According to HSE06, HfNbVTe₆ (space group P3m1) has a largest local magnetic moment (spin contribution) of 1.919 Bohr magnetons. At the PET-OMat-S (machine-learned potential) level, antiperovskite Y3TlC (space group Pm-3m) shows a bulk elastic modulus of 76 GPa. At the MS2 level, SrCaFeN2 (space group C2/m) (-0.75% uniaxial strain along [100]) shows a net magnetic moment μ of 0.00 Bohr magnetons per atom. According to PBEsol+SOC, Nb3Co2PtSi3 (space group P3m1) has a net magnetic moment μ of 0.08 Bohr magnetons per atom. According to EAM (force field), CoPd₅ (space group P6̄m2) (-0.8% biaxial strain parallel to (0001)) has a volume per atom of 14.2 Å³/atom. At the PBEsol+DMFT level, Ni₇Sn (space group Fm3̄m) (under 3 GPa) shows a largest long-lived d-shell local moment in the paramagnetic state of 0.293 Bohr magnetons, a maximum instantaneous local moment of a d shell of 1.050 Bohr magnetons and a m*/m_band of 2.008. At the PET-OMAD-S (machine-learned potential) level, Au₂Ag₆As (space group Immm) shows a ΔEf of 0.02 eV per atom. At the rVV10 level, C6H12 (space group P21/c) (at 3 GPa) (remark: doubtful) shows an orientationally averaged effective hole mass (harmonic average) of 2.005 m0. According to PBEsol, BaTiTe₃ (space group P3m1) has a ΔEf of -0.85 eV per atom. At the TASK level, Te₂SeSO₈ (space group Cm) (+1% axial strain along [010] at fixed cross-section) shows an orientationally averaged effective hole mass (harmonic average) of 3.493 m0. According to r2SCAN+D3(BJ), PF3 (space group P63) (at 3 GPa) has a calculated E_gap of 6.30 eV. According to LDA, Zn₂OCl₂ (space group Fddd) (under uniaxial strain of +1% in the [001] direction) has an effective mass of electrons of 0.30 m0. According to PBEsol, Ti₂Ru₃IrCo₂ (space group Pmm2) has a ΔEf of -0.31 eV per atom. According to SCAN, inverse Heusler Ti₂FeGa (under uniaxial strain of -1.2% in the [111] direction) has a calculated E_gap of 0.00 eV. At the PBEsol level, SrAuSe₂ (space group C2/m) shows a ΔEf of -1.00 eV per atom. Experiment gives unstrained WB (β, orthorhombic Bf CrB-type, Cmcm) a band gap of 0 eV (metallic, no gap). At the LAK level, β-WB (under uniaxial strain of -1.6% in the [010] direction) shows a calculated E_gap of 0.00 eV. According to r²SCAN, AgInS2 (space group P3m1) has a frequency of the lowest Γ-point optical mode (negative values denote imaginary frequencies) of 30.02 1/cm. According to PBEsol, Ba3As2S8 (space group P-3m1) (-0.75% biaxial strain in the (0001) plane) has an orientationally averaged effective hole mass (harmonic average) of 0.626 m0, a median optical excitation energy of 5.613 eV, an E_strain of 0.899 meV atom⁻¹ and an average in-plane stress (σxx + σyy)/2 (tensile > 0) of -0.678 GPa. Experimentally, CaAl2S4 (Fddd) has a band gap of 4.63 eV (single crystal, 300 K, optical energy gap). According to evGW0@r2SCAN, CaAl2S4 (space group I422) has a calculated lowest direct bandgap of 5.561 eV. According to MACE-MPA-0 (machine-learned potential), LuYAsSb (space group R3m) (remark: without LO-TO splitting) has a highest phonon wavenumber at q = 0 (without LO–TO splitting) of 171 1/cm. At the HSE06+D3 level, N (space group C2/c) (under 2 GPa) shows a distance from N to its farthest first-shell neighbor of 1.101 Å and a relative volume change of -21.23 %. At the PBEsol+U level, U₃O₈ (space group Cmmm) (+2.25% biaxial strain parallel to (010)) shows a largest local magnetic moment (spin contribution) of 1.054 Bohr magnetons. At the HSE06 level, A15 V3Pd (space group Pm-3n) (+2.4% shear strain between [110] and [001]) shows a density of states N(E) averaged over approximately EF ± 0.2 eV of 1.125 states/eV per atom, an E_strain of 1.877 meV atom⁻¹ and a stress in shear of 1.860 GPa. According to rVV10, S (space group I4/mmm) has a frequency of the lowest Γ-point optical mode (negative values denote imaginary frequencies) of 184.6 1/cm. At the PBEsol level, Ru₂Ir₉Co (space group P4/mmm) (+0.5% biaxial strain parallel to (100)) shows a volume per atom of 13.7 Å³/atom. According to LDA, a sheet of SnS2 (+3% biaxial strain in its plane) has an E_vac − E_VBM of 7.12 eV. At the optB88-vdW level, Cs₂PtF₆ (space group P3̄m1) (strained +2.25% in shear between [11̄00] and [112̄0]) shows an E_strain of 0.430 meV atom⁻¹ and a stress in shear of 0.337 GPa. At the PBEsol level, HfGeO4 (space group I41/a) (remark: doubtful) shows an orientationally averaged effective hole mass (harmonic average) of 1.376 m0. According to optB88-vdW, CsRb3P2Br10 (space group Pmm2) (remark: doubtful) has an effective mass of electrons of 0.68 m0. According to rVV10, PbZnTe₂ (space group R3m) (-2% biaxial strain parallel to (0001)) has a calculated E_gap of 0.63 eV. At the PBEsol level, TlAlPo₂ (space group I4/mcm) (+3% biaxial strain parallel to (001)) shows a R at 589 nm of 49.28 %, a 589 nm refractive index of 5.003, an absorption index k at 589 nm of 1.849, a 193 nm refractive index of 0.892 and an absorption index k at 193 nm of 2.122. According to LDA, SbSe₂ (space group C2/m) (remark: doubtful: it includes the strain energy of another functional's geometry) has a ΔEf of -0.18 eV per atom.